HSE12s predicts that SnPb5C2 in I-4 has a volume of 27.1 Å³ per atom.

PBEsol gives Sc2AlN3 in I4/mmm (uniaxially strained by +2.25% along [001]) a volume of 10.5 Å³ per atom.

When unstrained ScVO4 (I41/amd) is measured, the volume is 11.72 Å³/atom (diffraction). PBEsol predicts that scheelite-type ScVO4 in I4_1/a (biaxial ε_∥ = -2%, (110) plane) has a volume of 10.1 Å³ per atom.

vdW-DF-cx gives TiRuRhAl in P4mm a volume of 13.9 Å³ per atom.

MACE-MPA-0 (machine-learned potential) gives RhCu2Al in F-43m a volume of 12.9 Å³ per atom.

LAK predicts that AlSiCN in P3m1 (at 8 GPa) has a volume of 10.1 Å³ per atom.

HSE06 predicts that CSi5 in C2/m has a volume of 16.5 Å³ per atom.

MACE-MPA-0 (machine-learned potential) predicts that BaSrB2S5 in P1 has a volume of 27.2 Å³ per atom.